Simulation summary

| crystal | space group | system | theory | calculated band gap [eV] | measured |
|---|---|---|---|---|---|
| Mn2Fe4CoNiPd4 | Pmm2 | - | DFT-HSE06 | 0.00 | - |
| tin germanide SnGe3 | Pmm2 | (110) face, 10.6 Å thick hydrogen-passivated film | HSE12s | 1.36 | - |
| C15 ZrNi2 | - | - | mBEEF | 0.00 | - |
| zinc cadmium sulfide Zn3CdS4 | Pm | - | DFT-PBEsol | 1.67 | Cd0.25Zn0.75S (alloy, P63mc): band gap = 3.2 eV (film, optical absorption) |
| Sc4HfAl2 | R-3m | (0001) surface, 21.8 Å film | DFT (LDA) | 0.00 | - |
| K2YO6I | Fm-3m | (110) surface, 8.7 Å film | HSE12 | 3.63 | - |
| platinum palladium telluride PtPd2Te6 | R-3 | (11-20) face, 10.5 Å thick | HISS | 0.00 | - |
| Ir3Co4Pt | P4mm | (110) surface, 3.7 Å film | PBEsol+DMFT | 0.00 | - |
| Ag3PTe4 | Pmn21 | - | M06-SX | 0.82 | - |
| cesium sodium sulfide Cs3NaS2 | P-4m2 | - | DFT-HSE06 | 2.55 | - |
| TaSiTe | P4/nmm | sheet, 2 layers | DFT (LDA) | 0.00 | - |
| calcium thallium bromide CaTl2Br4 | C2/m | (100) face, 18.3 Å thick | DFT-HSE06 | 4.29 | - |